Computed values

- LaBi3S6 (P21/m): hybrid DFT (HSE06) calculated bandgap energy 1.91 eV
- NiHfS2Br2 (R-3m): hybrid DFT (HSE06) calculated bandgap energy 2.12 eV
- BiNbO4 (P2/c): DD-r2SCANH with spin-orbit coupling calculated bandgap energy 3.43 eV [experiment: BiNbO4 (phase not stated): band gap 2.6 eV]
- MgBe2N2 (P-3m1): hybrid DFT (HSE06) calculated bandgap energy 5.40 eV
- ordered GeAs0.5P1.5 (Pnma): r2SCANh calculated bandgap energy 1.69 eV
- BaNbO2N (Pma2): hybrid DFT (HSE06) calculated bandgap energy 1.13 eV [experiment: BaNbO2N (alloy, Pm-3m): band gap 1.7 eV]
- BaIn4I6 (I4/mmm): r2SCAN+rVV10 calculated bandgap energy 1.76 eV
- CsGaSe2-mC16 (C2/c): DD-RSH-CAM with spin-orbit coupling calculated bandgap energy 4.53 eV
- Na5AgSb2S6 (Pm): DD-r2SCANH with spin-orbit coupling calculated bandgap energy 3.71 eV
- RbNbO3 (Pbcm): hybrid DFT (HSE06) calculated bandgap energy 5.40 eV
- Sn3Se2Br2 (R-3m): hybrid DFT (HSE06) calculated bandgap energy 0.68 eV
- MnNiGaGe2 (P4/nmm): DFT (r2SCAN) calculated bandgap energy 0.00 eV
- Li2GeI4 (Imma): hybrid DFT (HSE06) calculated bandgap energy 2.86 eV
- Ca3Sn4Te7 (R3): hybrid DFT (HSE06) calculated bandgap energy 1.42 eV
- LiSb2Te (P4/mmm): r2SCAN+rVV10 calculated bandgap energy 0.00 eV
- ordered K0.5Na0.5Cl (P4/mmm): hybrid DFT (HSE06) calculated bandgap energy 6.19 eV